With r²SCAN, we obtain for Dy2Sc3S6 (C2/m) a bulk modulus of 85 GPa.
As measured, CaCd2As2 (P-3m1) has a density of 5.74 g/cm³ (CaAl2Si2 type, X-ray density, X-ray diffraction). Calculations on CaCd2As2 (P-3m1) with r²SCAN yield a density of 5.69 g/cm³.
With GGA-PBEsol, we obtain for Mg2PdSb (Fm-3m) a magnetic moment of 0.00 μB/atom.
Measurements on GeS2 (I-42d) find a volume of 22.88 Å³/atom (diffraction). With r²SCAN+D4, we obtain for tetragonal GeS2 (I-42d) a volume of 23.5 Å³/atom.